[DFT (PBEsol)] zinc-blende BP: volume per atom = 11.6 Å³/atom [expt.: volume 11.68 Å³/atom (diffraction)]
[AM05] Rh1 Ru1 (space group C2), at 12 GPa: volume per atom = 12.8 Å³/atom